Computed values

WC run on Cd2SSe (space group P-4m2) finished: volume = 26.3 Å³ per atom
DFT-HSE06 run on strontium dicarbide-II (space group C2/c) finished: volume = 19.3 Å³ per atom [experimental value: volume 19.25 Å³/atom (diffraction)]
r2SCAN+rVV10 run on Bi2GeO5 (space group Cmc21), +2% biaxial strain in the (001) plane finished: volume = 14.8 Å³ per atom [experimental value: unstrained Bi2GeO5 (Cmc21): volume 14.46 Å³/atom (diffraction)]
r2SCAN+D3(BJ)-ATM run on VRuSi (space group I4mm) finished: volume = 12.6 Å³ per atom
DFT-HSE06 run on LN (LiNbO3) (space group P4mm) finished: volume = 12.4 Å³ per atom [experimental value: LiNbO3 (R3c): volume 10.62 Å³/atom (293 K, diffraction)]
DFT-HSE06 run on HfO4Sr2 (space group Pbam), +1.5% biaxial strain in the (001) plane finished: volume = 15.2 Å³ per atom
PET-OMat-S (machine-learned potential) run on B2 RuV (space group Pm-3m) finished: volume = 13.6 Å³ per atom [experimental value: volume 13.50 Å³/atom (diffraction)]
MACE-MPA-0+D3(BJ) (machine-learned potential) run on AlIn4Sb5 (space group I-4m2) finished: volume = 33.4 Å³ per atom
WC run on calcium disulfide (CaS2) (space group Immm) finished: volume = 22.8 Å³ per atom
mBEEF run on Ir2MoZn (space group Cmmm) finished: volume = 13.9 Å³ per atom
DFT-PBEsol run on tetragonal barium tungstate finished: volume = 16.4 Å³ per atom
DFT-r2SCAN run on Ca3CdO4 (space group Pmmm), -1.5% biaxial strain in the (001) plane finished: volume = 13.3 Å³ per atom
DFT-r2SCAN run on AlGa2P2Sb (space group Cm), +1% biaxial strain in the (100) plane finished: volume = 23.3 Å³ per atom
DFT (LDA) run on Ga2SSeTe (space group Cc) finished: volume = 25.8 Å³ per atom
GFN1-xTB (tight binding) run on Al3AsP2 (space group Imm2) finished: volume = 21.4 Å³ per atom
MACE-MPA-0 (machine-learned potential) run on CaYAuAg (space group F-43m) finished: volume = 24.1 Å³ per atom
WC run on Li7O6Ta (space group R3), +2.4% uniaxial strain along [0001] finished: volume = 9.5 Å³ per atom
DFT-r2SCAN run on TaTiW2 (space group C2/m) finished: volume = 16.4 Å³ per atom
WC run on Al4NP3 (space group Amm2), at 12 GPa finished: volume = 15.9 Å³ per atom
SevenNet-l3i5 (machine-learned potential) run on CdPbTeO6 (space group P312) finished: volume = 14.2 Å³ per atom
optPBE-vdW run on GeLi2PbSeTe3 (space group Cm) finished: volume = 30.2 Å³ per atom
DFT (LDA) run on Nb3W5 (space group Im-3m) finished: volume = 16.0 Å³ per atom
PET-MAD-S 1.6 (machine-learned potential) run on AsIn4PSb2 (space group I-4) finished: volume = 30.7 Å³ per atom
PET-OMAD-S (machine-learned potential) run on K2PdPt2Te4 (space group Fmmm) finished: volume = 29.9 Å³ per atom
LAK run on rutile iridium dioxide, -1.5% uniaxial strain along [001] finished: volume = 11.0 Å³ per atom [experimental value: unstrained IrO2 (P42/mnm): volume 10.68 Å³/atom (diffraction)]
DFT-r2SCAN run on Al3NiPtRh (space group P3m1) finished: volume = 13.2 Å³ per atom
DFT-PBEsol run on Au5Ta (space group Amm2) finished: volume = 16.9 Å³ per atom
r2SCAN+D3(BJ) run on γ′-gallium(II) selenide (space group R-3m) finished: volume = 24.6 Å³ per atom [experimental value: GaSe (P63/mmc): volume 24.24 Å³/atom (diffraction)]
DFT-HSE06 run on HfSi2Ta3 (space group Fmm2) finished: volume = 16.5 Å³ per atom
DFT-PBEsol run on AlGaP2 (space group R3m), +0.75% biaxial strain in the (0001) plane finished: volume = 20.5 Å³ per atom
DFT-r2SCAN run on BaPb4SrTe6 (space group C2/m) finished: volume = 37.0 Å³ per atom
DFT-HSE06 run on AlMgNi2 (space group Fm-3m) finished: volume = 12.6 Å³ per atom